DFT results

K4OBr2 [I4/mmm] | HSE06 hybrid DFT | theoretical least direct gap 2.19 eV
K2LaIO6 [P63/mmc] | r2SCAN meta-GGA | net magnetic moment 0.0 μB/atom
KTiF4 [P4/mmm] | DFT (PBEsol) (remark: the magnetic order is undecided) | largest atomic moment 0.69 μB | magnetisation 0.12 T | size of the spin polarisation at Fermi level 100 % | lead of parallel spins over the best other order 0.0 meV per magnetic atom
PbMgGe2O6 [C2/m] | r2SCAN+rVV10 | density 6.03 g/cm³ | energy above competing phases 77 meV/atom | cohesive energy 4.98 eV/atom
Hg2SnF6 [R-3] | r2SCAN meta-GGA | formation energy -2.1 eV/atom
RaHfF6 [R-3m] | r2SCAN+rVV10 | density 6.77 g/cm³ | energy above competing phases 11 meV/atom | cohesive energy 5.88 eV/atom
Ta2O3Cl4 [C2/m] | r2SCAN+D4 | density 4.74 g/cm³
Cs2Mg(TeO3)2 [P-3m1] | r2SCAN+rVV10 | density 4.99 g/cm³ | energy above competing phases 68 meV/atom | cohesive energy 4.05 eV/atom
XA-type Fe2NiAl | DFT (PBE) | largest atomic moment 2.63 μB | magnetisation 1.19 T | size of the spin polarisation at Fermi level 2 % | lead of parallel spins over the best other order 55 meV per magnetic atom; vs observed: saturation moment per atom 1.115 μB (inverse Heusler, Hg2CuTi type, SQUID magnetometry)
Ca2GeSiN4 [I-4] | G0W0 with the Bethe-Salpeter equation (from r2SCAN) | theoretical optical gap by G0W0 and the Bethe-Salpeter equation 5.16 eV | energy of the lowest direct exciton by G0W0 and the Bethe-Salpeter equation 5.16 eV | theoretical binding energy of the exciton that the optical gap counts 0.24 eV
SrZn2Sb2 [P-3m1] | r2SCAN+rVV10 | density 5.73 g/cm³ | energy above competing phases -34 meV/atom | cohesive energy 2.77 eV/atom | states at Fermi level 0.01 per eV per atom
TaON [P21/m] | r2SCAN meta-GGA | net magnetic moment 0.0 μB/atom